Calculated properties

crystal, space group, functional, remark, result, measured
CrTa5Te4, "Cmmm, orthorhombic", r2SCAN+rVV10, -, bulk modulus 68 GPa, -
BiSb2As, "R3m, rhombohedral", DFT-HSE06, -, calculated band gap 0.00 eV, -
Au2CrAl, "I4/mmm, tetragonal", DFT-r2SCAN, -, formation energy -0.25 eV per atom, -
ceria (CeO2), Fm-3m, DFT-r2SCAN, -, bulk modulus 192 GPa, "bulk modulus = 220 GPa (powder, high-pressure synchrotron X-ray diffraction)"
LiNi4Zn4GaGe2, "Imma, orthorhombic", r2SCAN+rVV10, -, formation energy -0.25 eV per atom, -
AgMgCl3, "R-3, rhombohedral", r2SCAN+rVV10, -, formation energy -1.59 eV per atom, -
LiAg2SbS4, "I-4, tetragonal", r2SCAN+rVV10, -, volume 22.9 Å³ per atom, -
TiMo3C3 (100), "Pmma, orthorhombic", DFT-r2SCAN, on (100), barrier to splitting gaseous H2O in r2SCAN 0.00 eV, -